DFT results

crystal & space group & case & functional & result & expt. \\
\hline
Si: the Si(001) surface with 2 F added, structure b76416 & - & - & PBEsol & energy relative to the starting structure -0.39 eV & - \\
InBr(111) & #63 & - & r2SCAN+rVV10 & specific surface energy 0.21 J m⁻² & - \\
rhombohedral perovskite LaAlO3 & - & - & r2SCAN meta-GGA & ion-clamped dielectric constant (r²SCAN) 4.40 & electronic permittivity = 4.51 (perovskite, single crystal, FTIR reflectivity with factorized TO-LO fit) \\
Cs4LiTiO4 & #82 & - & DFT (PBE) & density ρ 2.33 g/cm3; energy relative to competing phases 49 meV atom⁻¹; cohesive energy of the solid 4.09 eV/atom; D(EF) 0.16 per eV per atom & - \\
Ir5Ga3B2 & #127 & - & r2SCAN meta-GGA & enthalpy of formation -0.25 eV/atom & - \\
3C-C (thickness 20 µm, doping 4e15 cm⁻³) & - & - & Golden-rule ionisation rates on PBE orbitals with energies corrected to HSE06 & ionization threshold energy of holes 7.74 eV & - \\
IrSnSb & F-43m & - & r2SCAN meta-GGA & total magnetic moment per atom 0.00 Bohr magnetons per atom & - \\
ScAs2Te2 & #166 & - & r2SCAN+rVV10 & total magnetic moment per atom 0.00 Bohr magnetons per atom & - \\
IrTaO4 & #109 & Zr_Ta & r2SCAN, against HSE06's band edges & acceptor level above the VBM 0.27 eV; distance of the deepest charge transition level from the closer band edge 0.27 eV & - \\
GaN: GaN with 1 C added and 2 N removed, in charge state −1, structure 50469e & - & - & PBEsol & energy relative to the starting structure 0.09 eV & - \\
elpasolite Cs2NaBiCl6 & - & - & r2SCAN+rVV10 & total magnetic moment per atom 0.00 Bohr magnetons per atom & - \\
Mg2Au & Pnma & (201) surface & r2SCAN meta-GGA & specific surface energy 0.95 J m⁻² & - \\